## Cs2PaUSe6 (space group Fm-3m)
HSE06 hybrid DFT results
calculated direct band gap: 1.03 eV

## Ba2(TeO2)(TeO3) (space group No. 6)
HSE06 hybrid DFT results
calculated direct band gap: 1.77 eV
calculated E_gap with SO coupling: 1.52 eV
calculated direct band gap with SOC: 1.81 eV

## CrOSe (space group C2/m)
HSE06 hybrid DFT results
calculated direct band gap: 2.09 eV

## NaBaCuO2 (space group P2/c)
HSE06 hybrid DFT results
calculated direct band gap: 3.84 eV
calculated E_gap with SO coupling: 3.70 eV

## Ag3AuSe2 (space group No. 155)
HSE06 hybrid DFT results
calculated direct band gap: 1.19 eV
calculated E_gap with SO coupling: 0.53 eV
calculated direct band gap with SOC: 1.16 eV
lab value: Ag3AuSe2 (I4132): band gap 0.9 eV (powder, diffuse reflectance)

## SrZnSbI (space group R-3m)
HSE06 hybrid DFT results
calculated direct band gap: 0.61 eV
calculated E_gap with SO coupling: 0.38 eV
calculated direct band gap with SOC: 0.38 eV

## La3CuSnS7 (space group No. 173)
HSE06 hybrid DFT results
calculated direct band gap: 2.90 eV
calculated E_gap with SO coupling: 2.86 eV
calculated direct band gap with SOC: 2.89 eV

## ordered Rb0.5Na0.5CdBr3 (space group No. 146)
HSE06 hybrid DFT results
calculated direct band gap: 2.87 eV
calculated E_gap with SO coupling: 2.76 eV

## half-Heusler MgAgAs
HSE06 hybrid DFT results
calculated direct band gap: 0.16 eV
calculated E_gap with SO coupling: 0.09 eV
calculated direct band gap with SOC: 0.09 eV

## CsNpPuCl6 (space group No. 15)
r2SCAN+rVV10 results
calculated direct band gap: 0.42 eV
calculated E_gap with SO coupling: 0.38 eV

## BaAcFeO4 (space group No. 107)
HSE06 hybrid DFT results
calculated direct band gap: 3.66 eV
calculated E_gap with SO coupling: 3.64 eV

## magnesium carbonate (MgCO3) (space group No. 62)
r2SCAN meta-GGA results
calculated direct band gap: 5.42 eV